Calculated properties

Crystal & Space group & System & expt. & Functional & V/N [Å³ per atom] \\
\hline
BeSiN₂ & P3m1 & - & BeSiN2 (Pna21): volume = 8.36 Å³/atom (diffraction) & DFT-PBE & 8.6 \\
AlB3N4 & Imm2 & at 1 GPa & - & rVV10 & 10.0 \\
monoclinic NbTe2 & C2/m & at 6 GPa & NbTe2 (C2/m) at ambient pressure: volume = 26.20 Å³/atom (diffraction) & PBE+D3(BJ) & 22.9 \\
SrZn2Ge2 & I4/mmm & at 1.5 GPa & - & MACE-MPA-0 (machine-learned potential) & 20.3 \\
La2GaAlS6 & C2/m & - & - & MACE-MPA-0 (machine-learned potential) & 21.2 \\
γ-CuBr & - & -1% [111] uniaxial strain & unstrained CuBr (F-43m): volume = 23.03 Å³/atom (diffraction) & PBE+D3(BJ) & 22.7 \\
PtNi & R-3m & - & - & DFT-PBEsol & 13.0 \\
MgSiN₂ & P3m1 & - & - & DFT-r2SCAN & 10.8 \\
NaAg2 & Fd-3m & - & volume = 20.72 Å³/atom (diffraction) & MACE-MPA-0 (machine-learned potential) & 22.0 \\
ZnWO₄ & C2/c & - & ZnWO4 (P2/c): volume = 11.07 Å³/atom (293 K, diffraction) & DFT (LDA) & 10.9 \\
TiTaCSi & R3m & - & - & DFT-PBEsol & 13.3 \\
WMoS₄ & P-6m2 & +1% [0001] uniaxial strain & - & r²SCAN+D3(BJ) & 18.1 \\
VNi₃N & Pm-3m & - & - & DFT-PBE & 10.9 \\
Ni₂AlSb & P4mm & +1.5% biaxial strain parallel to (100) & - & DFT-PBE & 15.1 \\
AlTaO4 & Pbcn & -0.8% biaxial strain in the (010) plane & unstrained AlTaO4 (Pbcn): volume = 10.06 Å³/atom (diffraction) & DFT-PBEsol & 9.9 \\
In₂GaAl₂Sb₅ & Cm & - & - & DFT-r2SCAN & 31.5 \\
Sn₅S₈Se₂ & P3m1 & - & - & MACE-MPA-0+D3(BJ) (machine-learned potential) & 23.0 \\
gamma-TiAl & P4/mmm & - & - & EAM (force field) & 17.4 \\
Ca₂SnO₄ & Pbam & -0.5% [001] uniaxial strain & unstrained Ca2SnO4 (Pbam): volume = 13.02 Å³/atom (diffraction) & rigid-ion Morse (force field) & 13.1 \\
NaBeAs & P6₃/mmc & - & volume = 18.85 Å³/atom (diffraction) & DFT-r2SCAN & 18.8 \\
hcp Pd & P63/mmc & -1% biaxial strain in the (10-10) plane & unstrained Pd (Fm-3m): volume = 14.71 Å³/atom (diffraction) & DFT-PBE & 15.3 \\
Sn₂HgSeTe₂ & P3m1 & - & - & DFT-PBEsol & 28.0 \\
AlFe₃O₆ & R3 & - & - & PET-OMat-S (machine-learned potential) & 10.1 \\
BaCaZr₂O₆ & P4/mmm & pressurized to 2 GPa & - & PET-OMat-S (machine-learned potential) & 14.5 \\
Mg₈S₇Se & P3m1 & +1% [0001] uniaxial strain & - & DFT-PBEsol & 23.1 \\
PtPd₃CuAl₃ & P4mm & - & - & PET-OMat-S (machine-learned potential) & 14.3 \\
SnPbSeTe & P4/mmm & -1.5% uniaxial strain along [001] & - & PET-OMAD-S (machine-learned potential) & 29.7 \\
BiSb₃S₂Te₄ & R3m & -1.2% biaxial strain parallel to (001) & - & PET-OMat-S+D3(BJ) (machine-learned potential) & 29.4 \\
LiBS2 & R3m & - & - & AM05 & 15.1 \\
Sr₂PtTeO₆ & I4/m & pressurized to 2 GPa & - & DFT-PBE & 13.7 \\
Na₃Ag₂ & P4/mmm & - & - & DFT-PBEsol & 24.0 \\
SnHfO3 & Pm-3m & at 3 GPa & - & DFT-PBEsol & 13.5 \\